| compound | symmetry | system | functional | V/N [A^3/atom] | expt. |
|---|---|---|---|---|---|
| Cu2ScYO4 | P-3m1 | (0001)-plane biaxial strain: -3.6% | SevenNet-l3i5 (machine-learned potential) | 13.7 | - |
| C6H18BGaO | P21/c | under an applied pressure of 0.5 GPa | optB88-vdW | 8.2 | C6H18BGaO (P21/c) at ambient pressure: volume 9.26 Å³/atom (190 K, diffraction) |
| HfBi2BaO6 | R3 | - | r2SCAN meta-GGA | 16.2 | - |
| Ti3S | P6322 | - | mBEEF | 16.8 | - |